DFT results

SevenNet-l3i5 (machine-learned potential) predicts that orthorhombic MnCoB2 (Pmn21, orthorhombic) (remark: without LO-TO splitting) has a highest-frequency Γ mode without LO–TO splitting of 647 1/cm. revPBE gives a neutral Si vacancy (site 3 of 6) in GeSi6C6Sn (Cm) (42-atom cell) a mean density of states in a window of roughly ±0.4 eV centred on EF of 0.199 states/eV per atom. PET-MAD-S 1.6 (machine-learned potential) gives La4N3H2F (P2/m) a cell volume per atom of 17.1 Å³ per atom. PBEsol gives the (0 1 0) facet of monoclinic Li4Cl3Br (C2/m, monoclinic) (film 7.3 angstroms in thickness) an E_vac − E_CBM of 1.73 eV. r2SCAN predicts that the (0 0 1) facet of orthorhombic RuNi2Si6 (Immm, orthorhombic) (film 17.4 angstroms in thickness) has a mean density of states in a window of roughly ±0.2 eV centred on EF of 0.291 states/eV per atom. LDA gives a neutral hydrogen interstitial defect in monoclinic Ba4ICl7 (Pm, monoclinic) (calculated in a cell of 24 atoms) a displacement d_max of the most displaced host atom of 0.129 Å. HSE06@PBE predicts that the (1 1 1) facet of α-Li2O (film 5.3 angstroms in thickness) has an E_vac − E_CBM of 0.98 eV. MACE-MPA-0+D3(BJ) (machine-learned potential) predicts that monoclinic ZrSn2GeSi2N8 (Pm, monoclinic) has a cell volume per atom of 13.6 Å³ per atom. MACE-MPA-0 (machine-learned potential) predicts that antimony incorporated on the sulfur sublattice in wurtzite CdS (1 out of 18) has a substitution energy E_sub of 1.94 eV. r2SCAN predicts that cubic Cs2SiF6 (Fm-3m, cubic) has a cell volume per atom of 19.5 Å³ per atom. In experiments on it, the volume is 19.52 Å³/atom (diffraction). PBE gives the (1 0 0) facet of tetragonal SrSnN2 (P4/nmm, tetragonal) (film 4.0 angstroms in thickness) an E_vac − E_CBM of 3.04 eV. PBE gives a neutral magnesium vacancy defect (6-fold site) in monoclinic Mg2SiGeO6 (Cm, monoclinic) (calculated in a cell of 30 atoms) an average outward breathing displacement of the defect's nearest neighbours of 0.021 Å and a displacement d_max of the most displaced host atom of 0.193 Å. HSE06@PBE gives the (0001) facet of phenacite-type Ge3N4 (film 7.7 angstroms in thickness) an E_vac − E_CBM of 4.87 eV. LDA gives fluorine incorporated on the nitrogen sublattice in hexagonal HfZrN2 (P-6m2, hexagonal) (1 out of 18) a mean density of states in a window of roughly ±0.4 eV centred on EF of 0.271 states/eV per atom. SevenNet-l3i5 (machine-learned potential) predicts that orthorhombic Ca2Zr2SO5 (Pmn21, orthorhombic) has a G_VRH of 59.96 GPa, a polycrystalline Young's modulus (Hill) of 153.2 GPa, a highest phonon frequency at q = 0 for the cell used in the calculation of 703.8 1/cm, a mixing enthalpy with respect to Pnma CaZrO3 and Pnma CaZrS3 of 49.66 meV/atom, a Hill-averaged Poisson ratio of 0.277 and a polycrystalline longitudinal sound velocity of 6.825 km/s. WC predicts that the (1 0 0) facet of orthorhombic Fe3NiP2 (Pmn21, orthorhombic) (film 3.5 angstroms in thickness) has a magnetic moment of 1.08 μ_B/atom. PBEsol gives rhombohedral MnFeTi2O6 (R3, rhombohedral) (remark: not the ground state) a highest spin magnetic moment among all atomic sites of 3.799 μ_B. optB88-vdW predicts that a neutral molybdenum vacancy defect (site 3 of 3) in orthorhombic Mo3ReS8 (Pmm2, orthorhombic) (24-atom cell, chemical potentials of the pure elements) has a defect formation enthalpy ΔHf of 6.27 eV. PBEsol predicts that a neutral lanthanum vacancy defect in tetragonal LaSbTe (P4/nmm, tetragonal) (calculated in a cell of 24 atoms) (remark: doubtful) has a mean density of states in a window of roughly ±0.4 eV centred on EF of 0.481 states/eV per atom. HSE06@PBE predicts that the (010) surface of SnSiO4 (Pc) (16.0 Å film) has a VBM depth below vacuum of 9.65 eV. PBEsol gives hexagonal close-packed Ni a lattice parameter along the a axis of 2.447 Å, a lattice parameter c of 4.014 Å, a mass density of 9.367 g/cm³, an average distance from each atom to its closest neighbor of 2.447 Å and a minimum distance between any two atoms of 2.447 Å. Experiment gives it a = 2.495, c = 4.088 Å (α, hcp, 298 K). Experiment gives Ni (fc cubic, Fm-3m) a density of 8.91 g/cm³ (293 K). PBEsol gives monoclinic Ag4SeTe (Pc, monoclinic) a cell volume per atom of 20.7 Å³ per atom. PBE gives the (1 0 0) facet of D022-TiGa3 (film 5.6 angstroms in thickness) (remark: doubtful: it includes the strain energy of another functional's geometry) an E_surf of 1.44 J m-2. LAK gives the (0 1 0) facet of monoclinic HfTiO4 (P21/m, monoclinic) (film 7.3 angstroms in thickness) a VBM depth below vacuum of 7.79 eV.